compound, symmetry, system, functional, remark, result, measured
β-silicon nitride, -, "neutral Si vacancy, 28-atom supercell", DFT-r2SCAN, -, net spin moment of the cell 4 μB; largest spin moment on one atom 0.693 μB, -
orthorhombic As2Ga3Sb, Imm2, "(0 1 0) face, film thickness 18.8 Å", DFT (LDA), doubtful: it includes the strain energy of another functional's geometry, surface energy 0.78 J/m², -
orthorhombic cesium telluride, Pnma, -, DFT-PBEsol, -, lattice constant a 9.276 Å; lattice constant b 5.723 Å; lattice constant c 11.40 Å; density 4.318 g/cm³; mean distance to the nearest neighbour 3.740 Å; shortest distance between two atoms 3.679 Å, "a = 9.512, b = 5.838, c = 11.748 Å (on the paper's own axes), density = 4.3 g/cm³ (pycnometric)"
ZnN2O6, Pa-3, "Au substituting for Zn, 1 in 4", HSE06@PBE, -, theoretical gap between filled and empty levels 2.274 eV; net spin moment of the cell 1 μB; largest spin moment on one atom 0.524 μB, -
orthorhombic ordered Zr0.5Ti0.5Si, Pmn2_1, "(1 0 0) face, film thickness 7.5 Å", DFT-PBEsol, -, work function 3.79 eV, -
monoclinic Si4TiV, P2_1/m, "substitutional Cr impurity at the vanadium site, 1/4 substitution", DFT-PBEsol, -, density of states within about 0.4 eV of the Fermi level 0.456 states/eV per atom, -
rhombohedral ordered ZnS0.5Se0.5, R3m, "(11-20) face, film thickness 5.8 Å", SevenNet-l3i5 (machine-learned potential), -, surface energy 0.41 J/m², -
Ru3Sb, Pm-3m, "(111) surface, 9.0 Å film", RPBE, doubtful: it includes the strain energy of another functional's geometry, surface energy 0.92 J/m², -
trigonal Ge3Si2Sn, P3m1, -, DFT-PBEsol, -, shear modulus (Hill average) 44.76 GPa; Young's modulus (Hill average) 110.3 GPa; elastic constant C11 132.8 GPa; elastic constant C12 39.06 GPa; elastic constant C13 32.32 GPa; elastic constant C33 146.5 GPa, -
tetragonal AsNbSi, P4/nmm, "(1 0 0) face, film thickness 10.5 Å", PBE+SOC, -, work function 4.43 eV, -
monoclinic S4SnZr, P2/m, -, PET-OMat-S+D3(BJ) (machine-learned potential), -, volume 22.3 Å³ per atom, -
TiVGeSi3, C2, -, PET-MAD-S 1.6 (machine-learned potential), -, formation energy -0.40 eV per atom, -
zircon (ZrSiO4), -, -, DFT-PBE, -, theoretical band gap 4.74 eV, band gap = 7.1 eV (estimate from synchrotron-excited luminescence spectra)
trigonal Al5As6Ga, P31m, "(10-10) face, film thickness 18.2 Å", r2SCAN+D3(BJ)-ATM, -, electron affinity 3.86 eV, -
rhombohedral ordered Zn0.5Hg0.5S0.5Se0.5, R3m, "substitutional Ag impurity at the Zn site, 14.3% Ag doping", DFT-PBEsol, -, lattice constant a 4.081 Å; lattice constant c 20.01 Å; mean distance from the doped site to its 4 nearest neighbours 2.545 Å; change in volume per atom 0.717 %, -
RbCl, Pm-3m, -, PET-OMat-S+D3(BJ) (machine-learned potential), -, volume 30.3 Å³ per atom, RbCl (Fm-3m): volume = 35.63 Å³/atom (diffraction)
monoclinic ordered Zr0.5Ti0.5O2, P2_1, "(0 0 1) face, film thickness 15.4 Å", DFT-r2SCAN, -, surface energy 2.50 J/m², -
orthorhombic CGeSi4, Imm2, "(0 1 0) face, film thickness 5.4 Å", PET-OMat-S (machine-learned potential), -, surface energy 1.16 J/m², -
trigonal HfN3Zr2, P-3m1, "(10-10) face, film thickness 5.5 Å", DFT-PBEsol, -, theoretical band gap 0.00 eV, -
PdNiSi4, R-3m, "(11-20) surface, 7.9 Å film", DFT-PBEsol, -, work function 4.72 eV, -
orthorhombic ordered Ge0.5SiSn0.5C, Imm2, "(1 0 0) face, film thickness 7.8 Å", DFT-PBEsol, -, density of states within about 0.2 eV of the Fermi level 0.162 states/eV per atom, -
SSeW, -, atomically thin sheet, HSEsol, doubtful, electron affinity 3.88 eV, -
B3 aluminum phosphide, -, -, PBE+D3, -, theoretical band gap 1.55 eV, band gap = 2.5 eV (300 K)
tetragonal Cl2I4K2Re, I4/mmm, -, DFT-PBE, doubtful, electron effective mass 0.96 electron masses, -